Simulation summary

Si2P2O [Cmc21], +2% biaxial strain in the (001) plane by TPSS => calculated minimum direct band gap 2.034 eV
TiWN [Cm], -2.25% biaxial strain in the (001) plane, other dimensions held by r2SCAN meta-GGA => density of states within about 0.2 eV of the Fermi energy 0.318 states/eV per atom, E(ε) − E(0) 27.17 meV atom⁻¹, ⟨σ∥⟩ (tension positive) -16.60 GPa
magnesium scandium sulfide thiospinel by HSE03 => calculated minimum direct band gap 2.384 eV [expt.: band gap 3.0 eV (powder, 300 K, optical)]
Hf3CN2 [C2/m, no. 12] by DFT (PBEsol) => cell volume per atom 11.7 Å³ per atom